DFT results

formula, space group, system, theory, remark, result, expt.
Ba2FeNbO6 (BFN), "Amm2, orthorhombic", under biaxial strain of -0.5% in the (001) plane, DFT (PBE), -, a-axis length 8.431 angstrom; b-axis lattice constant 5.691 angstrom; length of lattice vector c 5.739 angstrom; crystal density 6.264 g/cc; average nearest-neighbor distance 2.143 angstrom; minimum distance from Fe to its nearest neighbors 2.016 angstrom, -
Ta5C2N3, R-3m, at 8 GPa, WC, -, electronic density of states near the Fermi level (within about 0.2 eV) 0.372 states/eV per atom, -
SnGe3, C2/m, -, DFT (PBE), -, crystal density 5.211 g/cc; average nearest-neighbor distance 2.543 angstrom; a-axis length 8.472 angstrom; b-axis lattice constant 8.477 angstrom; length of lattice vector c 7.309 angstrom; conventional unit-cell parameter β 125.2 °, -
RuSi, P63/mmc, started as wurtzite, r2SCAN meta-GGA, -, crystal density 6.396 g/cc; average nearest-neighbor distance 2.332 angstrom; a-axis length 4.039 angstrom; length of lattice vector c 4.746 angstrom; shortest Ru–X distance (X any atom) 2.332 angstrom, RuSi (cubic): density 8.246 g/cm³
ordered VSe0.75Te1.25, "P3m1, trigonal", -, rev-vdW-DF2, -, total magnetic moment per atom 0.29 Bohr magnetons per atom, -
ZnSnO3, C2/m, -2% uniaxial strain along [010], DFT (PBEsol), -, a-axis length 12.99 angstrom; b-axis lattice constant 3.176 angstrom; length of lattice vector c 6.080 angstrom; crystal density 6.330 g/cc; average nearest-neighbor distance 1.958 angstrom; minimum distance from O to its nearest neighbors 1.908 angstrom, -
L21 LaAg2In, -, under biaxial strain of -1.5% in the (110) plane, DFT (PBEsol), -, electronic density of states near the Fermi level (within about 0.2 eV) 0.397 states/eV per atom; Fermi-surface average of v_F 5.985 10⁵ m/s; energy difference ΔE with respect to the unstrained lattice 3.681 meV/atom; mean in-plane stress σ_∥ (positive = tensile) -1.708 GPa, -
Pt3Co5Si8, Cm, -, MACE-MPA-0 (machine-learned potential), -, formation energy -0.60 eV/atom, -
V10Pb3Si3, P-62m, -, SevenNet-0 (machine-learned potential), -, formation energy 0.12 eV/atom, -
Pt7NiGe3Si5, Pm, -, DFT (PBEsol), -, a-axis length 5.564 angstrom; b-axis lattice constant 3.603 angstrom; length of lattice vector c 12.00 angstrom; crystal density 12.31 g/cc; average nearest-neighbor distance 2.414 angstrom; conventional unit-cell parameter β 90.19 °, -
Cd1 Li3, "Fm-3m, cubic", -, revPBE, -, cell volume per atom 19.2 Å^3/atom, -
Pb1 Si6 Sn1, "R3m, rhombohedral", -, SCAN, doubtful: so small a gap may close between the k-points, calculated E_gap 0.07 eV, -
kyanite (Al2SiO5), "P-1, triclinic", at 1.5 GPa, r2SCAN meta-GGA, -, hole effective mass (harmonic mean over directions) 2.370 mₑ, -
Bi2 Hg1 Sn1, "R3m, rhombohedral", -, r2SCAN meta-GGA, -, calculated E_gap 0.00 eV, -
Ta1 W1, "Cmmm, orthorhombic", +1% [010] uniaxial strain, DFT (PBE), -, electronic density of states near the Fermi level (within about 0.2 eV) 0.749 states/eV per atom; Fermi-surface average of v_F 6.362 10⁵ m/s; energy difference ΔE with respect to the unstrained lattice 1.199 meV/atom; longitudinal stress in uniaxial tension (+) or compression (−) 2.292 GPa, -
Se (selenium), "P2_1/c, monoclinic", -, r2SCAN+D3(BJ), -, calculated smallest direct gap 1.501 eV, band gap 1.74 eV (β)
Na2SeO3 (sodium selenite), "P321, trigonal", under biaxial strain of +0.75% in the (0001) plane, PET-OMat-S (machine-learned potential), -, cell volume per atom 15.2 Å^3/atom, "unstrained Na2SeO3 (P21/c): volume 14.03 Å³/atom (293 K, diffraction)"
Si2N2O (disilicon dinitride oxide), "Cmc2_1, orthorhombic", under biaxial strain of -1.2% in the (010) plane, DFT (PBE), -, cell volume per atom 11.8 Å^3/atom, unstrained Si2N2O (Cmc21): volume 11.82 Å³/atom (diffraction)
Ga1 In1 O3, "R-3, rhombohedral", -, HSEsol, -, calculated smallest direct gap 3.443 eV, "Ga1 In1 O3 (β-Ga2O3 type, C2/m): band gap 3.3 eV (approximate)"
W4Nb3, C2/m, -, MACE-MPA-0 (machine-learned potential), -, cell volume per atom 16.9 Å^3/atom, -
ordered MgSe0.75Te0.25, "P3m1, trigonal", -0.8% [1-100] uniaxial strain, GW (G0W0@PBEsol), -, calculated E_gap 2.86 eV, -
Ir1 Mo1 O6, "P4/mmm, tetragonal", -, DFT (PBE), -, a-axis length 3.795 angstrom; length of lattice vector c 7.594 angstrom; crystal density 5.833 g/cc; average nearest-neighbor distance 1.893 angstrom; minimum distance from Mo to its nearest neighbors 1.886 angstrom; maximum distance from Mo to its first-shell neighbors 1.897 angstrom, -
Fe1 La2 O6 Sc1, "P4/mmm, tetragonal", at 10 GPa, DFT (PBEsol), -, volumetric change -4.741 %, -
B2 Co3 Pd1, "Fmm2, orthorhombic", +3% [001] uniaxial strain, r2SCAN meta-GGA, -, calculated E_gap 0.00 eV, -